PET-OMAD-S (machine-learned potential) predicts that monoclinic In3As2Sb in No. 8 has a relative energy vs. the Cm ordering with 50% heteroatomic pairs of 5.635 meV/atom.
PBEsol predicts that hexagonal Li5Hg in No. 187 has a V/N of 20 Å³/atom.
LDA gives monoclinic ZrGeSiS6 in No. 3 (remark: doubtful: it includes the strain energy of another functional's geometry) a formation enthalpy of -0.6 eV atom⁻¹.
rev-vdW-DF2 predicts that cubic GeSe2 in No. 205 has a V/N of 25 Å³/atom.
vdW-DF-C09 predicts that monoclinic Pt2SnTaSe8 in No. 10 has a formation enthalpy of -0.4 eV atom⁻¹.
PBE+D3(BJ) predicts that AlB3As4 in Imm2 (at 2 GPa) has a length of lattice vector a of 3.497 Å, a cell length b of 12.97 Å, a c lattice constant of 6.246 Å, a density of 4.208 g cm⁻³, a nearest-neighbor distance averaged over all atoms of 2.003 Å and a mean first-shell distance ⟨R⟩ for the As site of 2.004 Å.
HSE06@PBE predicts that monoclinic Zn2GeSiN4 in No. 7 (+2% uniaxial strain along [001]) has a calculated smallest valence-to-conduction band gap at the same k-point of 4.082 eV.
PBEsol gives rhombohedral GaInAsSb in No. 160 (+3% biaxial strain in the (10-10) plane) an electronic density of states at the Fermi level N(EF) of 0.115 states/eV per atom, an E_strained − E_unstrained of 13.73 meV/atom and a mean in-plane stress σ∥ (positive = tensile) of 2.511 GPa.
PBEsol predicts that rhombohedral AlInPAs in No. 160 (on the lattice of InGaPAs) has a calculated bandgap of 0.7 eV.
PBE gives orthorhombic Sn8ZnFe in No. 21 a density of states N(E) averaged over approximately EF ± 0.2 eV of 0.532 states/eV per atom, a degree of spin polarisation around EF of -14.52 % and a largest single-site spin moment (m_max) of 0.965 Bohr magnetons.
PW91 predicts that triclinic AgGeF6 in No. 2 (remark: doubtful: it includes the strain energy of another functional's geometry) has a formation enthalpy of -1.9 eV atom⁻¹.
PBEsol predicts that tetragonal Tl2Sc3La3C2 in No. 115 (-3% biaxial strain in the (001) plane) has a strain perpendicular to the (001) plane of 1.841 %.
rigid-ion Morse (force field) gives Ca2ZnO3 in P-6m2 a V/N of 15 Å³/atom.
LDA gives delta-Al3Pd2 (remark: doubtful: it includes the strain energy of another functional's geometry) a formation enthalpy of -0.8 eV atom⁻¹.
PBE gives monoclinic TiHfO4 in No. 7 a V/N of 11 Å³/atom.
PBE gives hexagonal close-packed Zn (at 10 GPa) a V/N of 14 Å³/atom. Experimentally, Zn (P63/mmc) at ambient pressure has a volume of 15.21 Å³/atom (diffraction).
PBEsol predicts that Ga5AlP6 in P3m1 (+6.75% shear strain between [0001] and [1-100]) has an electron effective mass of 0.38 mₑ.
PBE+D3(BJ) predicts that TaW2SnSe3S5 in P3m1 (+2.4% biaxial strain in the (0001) plane, other dimensions held) (remark: doubtful) has an E_strained − E_unstrained of 12.38 meV/atom.
PBE gives Ta3VO10 in P-4 a V/N of 14 Å³/atom.
PBEsol predicts that trigonal SnCdCu2O4 in No. 164 (remark: doubtful) has a density of states N(E) averaged over approximately EF ± 0.2 eV of 0.423 states/eV per atom.
r2SCAN predicts that WMo2N3 in P-6m2 (-2% biaxial strain in the (11-20) plane) has a length of lattice vector a of 2.818 Å, a c lattice constant of 16.80 Å, a density of 11.80 g cm⁻³, a nearest-neighbor distance averaged over all atoms of 2.146 Å, a d_min(Mo–first shell) of 2.141 Å and a longest Mo–neighbour distance in the first coordination sphere of 2.179 Å.
PBE predicts that cubic YSe in No. 225 (on the lattice of YS) has an electronic density of states at the Fermi level N(EF) of 0.447 states/eV per atom and a mean Fermi velocity ⟨vF⟩ of 9.233 10⁵ m/s.
PBEsol predicts that rhombohedral LuCs3Cl3Br3 in No. 160 has an electron effective mass of 0.42 mₑ.
PBE0@PBE gives rhombohedral Sb2Se2Te in No. 166 (+1% biaxial strain in the (0001) plane) a calculated bandgap of 0.8 eV.
PBE gives monoclinic Al2GaP3 in No. 9 (+1.2% biaxial strain in the (010) plane) (remark: doubtful) an electron effective mass of 0.36 mₑ.
PET-OMat-S (machine-learned potential) gives cubic TiRuLa2O6 in No. 225 a V/N of 12 Å³/atom.
PBE predicts that trigonal Ni2NBr in No. 156 has a formation enthalpy of 0.3 eV atom⁻¹.
WC gives cubic Al3Co in No. 221 (-1.2% uniaxial strain along [111]) a calculated bandgap of 0.0 eV.
MACE-MPA-0 (machine-learned potential) predicts that monoclinic PtCo3GeSi3 in No. 6 has a G_VRH of 84.43 GPa, a Young's modulus (Voigt–Reuss–Hill average) of 218.8 GPa, a Hill-averaged Poisson ratio of 0.296, a polycrystalline longitudinal elastic wave velocity vl of 5.863 km/s, a transverse elastic wave velocity in the polycrystal of 3.157 km/s and a θD from the mean sound velocity of 446.8 K.
PW91 predicts that monoclinic TaMnO2S2 in No. 6 (at 8 GPa) has a density of states N(E) averaged over approximately EF ± 0.2 eV of 0.218 states/eV per atom, a degree of spin polarisation around EF of 79.25 % and a largest single-site spin moment (m_max) of 3.700 Bohr magnetons.
rev-vdW-DF2 predicts that rhombohedral CrCl3 has a calculated bandgap of 1.6 eV. Experimentally, it has an optical gap of 1.76 eV (single crystal, low-temperature absorbance).
PBE gives orthorhombic Cu2AgBr3 in No. 63 an electron effective mass of 0.30 mₑ.